First-principles data

Crystal & Space group & Case & Functional & Remark & Result & experiment \\
\hline
Hf3TaC4 & Pmmm & - & PET-OMAD-S (machine-learned potential) & without LO-TO splitting & highest Γ-point phonon frequency 671 cm^-1 & - \\
Pb3 S1 Te3 Zn1 & Amm2 & - & PBEsol & doubtful & direction-averaged optical dielectric constant 17.77; zero-frequency electronic refractive index (directional average) 4.215 & - \\
BaSr2V2O8 & R3m & - & PET-MAD-S 1.6 (machine-learned potential) & doubtful: the cell and its end members may not have kept one structure & formation energy referenced to the R$\bar{3}$m phases of Ba$_3$V$_2$O$_8$ and Sr$_3$V$_2$O$_8$ 18.36 meV per atom & - \\
Ag1 Br4 Cu2 Li1 & I222 & fixed KLiCu$_2$Br$_4$ cell & HSE06 & - & theoretical minimum direct band gap 2.921 eV & - \\
F6 Ni1 Zr1 & R$\bar{3}$m & fixed PdZrF$_6$ cell & r²SCAN & doubtful: it relaxed to a cell whose proportions differ from the given one's by over 8% & lowest Γ-point phonon frequency excluding acoustic modes (imaginary reported as negative) -87.78 cm^-1 & - \\
ordered In$_{0.25}$Ga$_{0.5}$Al$_{0.25}$Sb$_{0.5}$As$_{0.5}$ & Cm & uniaxial strain ε = -3% along [001] & PBEsol & - & lowest Γ-point phonon frequency excluding acoustic modes (imaginary reported as negative) 43.12 cm^-1 & - \\
Hf2 N4 V1 Zr1 & Pmm2 & - & r2SCAN+SOC & - & ΔH$_f$ -1.61 eV atom⁻¹ & - \\
Cd2Zn3SSe4 & R3m & -3% biaxial strain in the (11-20) plane & HISS & - & theoretical minimum direct band gap 2.316 eV; strain-induced change in total energy 15.44 meV per atom; mean in-plane normal stress in the tension-positive convention -3.394 GPa & - \\
SrBiS2Cl & C2/m & - & EV93 & - & theoretical minimum direct band gap 2.390 eV & - \\
Au1 La2 Pt1 & P4/mmm & - & r²SCAN & doubtful & electronic density of states near the Fermi level (within about 0.2 eV) 0.948 states/eV per atom; average v$_F$ 4.406 10⁵ m/s & - \\
α-B & R$\bar{3}$m & uniaxial strain ε = +1.5% along [11$\bar{2}$0] & r²SCAN & - & a-axis length 4.904 Å; c-axis lattice parameter 12.51 Å; density ρ 2.458 g/cm³; average nearest-neighbour interatomic distance 1.722 Å; shortest B–neighbor distance in the first coordination shell 1.668 Å; longest B–neighbour distance in the first coordination sphere 2.075 Å & unstrained B (α-rhombohedral, R-3m): a = 4.908, c = 12.567 Å (hexagonal axes), density = 2.45 g/cm³ \\
Ag1 S1 Se1 Y1 & Cm & - & LDA & - & electron effective mass m* 1.01 m0 & - \\
Co4 Nb1 Rh1 & F$\bar{4}$3m & - & MS1 & - & electronic density of states near the Fermi level (within about 0.4 eV) 0.992 states/eV per atom; near-E$_F$ spin polarization -51.15 %; maximum local spin moment 1.718 μ_B & - \\
Fe3N2 & I4/mmm & +0.75% uniaxial strain along [100] & PBEsol & not the ground state & atomic volume 8.8 Å³ per atom & - \\
Co1 Fe1 Ni2 & P4/mmm & - & HISS & doubtful: it relaxed to a cell whose proportions differ from the given one's by over 8% & lowest Γ-point phonon frequency excluding acoustic modes (imaginary reported as negative) 209.7 cm^-1 & - \\
Co1 Ni4 Ru3 & P4/mmm & - & WC & doubtful: it includes the strain energy of another functional's geometry & ΔH$_f$ 0.15 eV atom⁻¹ & - \\
cuprostibite (Cu$_2$Sb) & - & - & r²SCAN & - & atomic volume 16.2 Å³ per atom & volume = 16.28 Å³/atom (diffraction) \\
Ba1 Ca1 Zn1 & P4/mmm & - & r²SCAN & - & electronic density of states near the Fermi level (within about 0.2 eV) 0.831 states/eV per atom; Drude plasma energy ħω_p averaged over directions 3.683 eV; intraband plasma energy for polarisation parallel to the basal plane 4.004 eV; intraband plasma energy for polarisation parallel to the c axis 2.939 eV; orientationally averaged ρλ figure of merit 19.03 10⁻¹⁶ Ω m²; ρλ figure of merit for basal-plane transport 16.26 10⁻¹⁶ Ω m² & - \\
Tl2CdZnF6 & P4/mmm & -1.2% biaxial strain in the (001) plane & PBEsol & - & atomic volume 15.3 Å³ per atom & - \\
O2 Sb2 Se1 & I4/mmm & - & MACE-MPA-0 (machine-learned potential) & - & lowest Γ-point phonon frequency excluding acoustic modes (imaginary reported as negative) -90.32 cm^-1 & - \\
Li1 Nb1 Os1 Pb1 & F$\bar{4}$3m & - & LDA & - & theoretical band-gap energy 0.35 eV & - \\
ordered Li$_3$As$_{0.5}$P$_{0.5}$ & P$\bar{6}$m2 & - & HSE06 & - & theoretical band-gap energy 1.19 eV & - \\
Au1 Nb1 Ti1 & P4/nmm & uniaxial strain ε = +2.4% along [100] & HSE06 & - & lowest Γ-point phonon frequency excluding acoustic modes (imaginary reported as negative) 84.86 cm^-1 & - \\
Al1 N4 Sc2 Y1 & R$\bar{3}$m & (10$\bar{1}$0) in-plane biaxial strain of -0.8% & PET-OMat-S (machine-learned potential) & - & lowest Γ-point phonon frequency excluding acoustic modes (imaginary reported as negative) 132.2 cm^-1 & - \\
As2 Bi1 Ca3 H3 Zn3 & R3 & - & r²SCAN & - & density ρ 5.147 g/cm³; average nearest-neighbour interatomic distance 2.073 Å; a-axis length 7.274 Å; c-axis lattice parameter 14.32 Å; mean As-site bond distance (CN = 3) 2.454 Å & - \\
Ge1 S1 Y1 & P4/nmm & - & LDA (VWN) & - & electronic density of states near the Fermi level (within about 0.2 eV) 0.329 states/eV per atom & - \\
HfW2O8 & P-3m1 & -1.6% biaxial strain in the (0001) plane & HSE06+BSE & - & binding energy of the lowest zero-momentum exciton 1.324 eV; energy of the lowest optically active exciton 4.079 eV; refractive index n at 589 nm with electron-hole interaction 1.982 & - \\
stannite Cu$_2$CdSnSe$_4$ & - & - & LDA & - & lowest Γ-point phonon frequency excluding acoustic modes (imaginary reported as negative) 47.21 cm^-1 & - \\
O1 S8 W3 & Cmmm & P = 2 GPa & GFN1-xTB (tight binding) & - & electronic density of states near the Fermi level (within about 0.4 eV) 0.458 states/eV per atom & - \\
ordered ZrNbSn$_{0.5}$Ge$_{0.5}$ & Cmcm & - & r2SCAN+SOC & - & ΔH$_f$ -0.59 eV atom⁻¹ & - \\
V5Mo2 & I4/mmm & at 2.5 GPa & vdW-DF3-opt1 & - & atomic volume 13.5 Å³ per atom & - \\
ordered Ba$_{0.5}$Sr$_{0.25}$Ca$_{0.25}$S & Cmmm & - & HSE06 & - & theoretical band-gap energy 3.22 eV & - \\